Computed values

RPBE gives CuV2S4 in Fd-3m a formation enthalpy of -0.70 eV per atom. r²SCANh gives cubic Laves phase LuAl2 in Fd-3m an average volume per atom of 19.1 Å3/atom. AM05 gives tetragonal LaOCl in P4/nmm a theoretical lowest direct bandgap of 4.03 eV. optB86b-vdW gives P2Se5 in P21/c an average volume per atom of 25.8 Å3/atom. As measured, it has a volume of 26.97 Å³/atom (295 K, diffraction). PBEsol predicts that PbFCl-type BaClF has a bulk modulus B of 48 GPa. Experimentally, it has a bulk modulus of 45 GPa (powder, high-pressure X-ray diffraction). HSE06 gives demicheleite-(I) (BiSI) in Pnma a formation enthalpy of -0.43 eV per atom. As measured, BiSI (Pnma) has a formation enthalpy of -121.7 kJ/mol (powder, 298 K, EMF of concentration cells). PBE+D3 gives orthorhombic perovskite FeTbO3 (remark: in its own antiferromagnetic order; 4f moments left out) a net spin moment of 0.00 μB per atom. PBE predicts that KTP-type RbTiO5P has a bulk modulus B of 78 GPa. vdW-DF3-opt2 gives C15 Laves phase Ir2Ce a formation enthalpy of -0.77 eV per atom. B3LYP gives L12 AlNi3 an elastic stiffness coefficient c33 of 230 GPa, an elastic stiffness coefficient c44 of 119 GPa and an elastic stiffness coefficient c66 of 119 GPa. When it is measured, the C44 is 125 GPa (quoted from Yoo). rev-vdW-DF2 gives Ag2NbS8P2 in Pnma a formation enthalpy of -0.41 eV per atom. RPBE gives CdEuGeS4 in Ama2 a theoretical lowest direct bandgap of 0.34 eV. Experimentally, it has a band gap of 2.5 eV.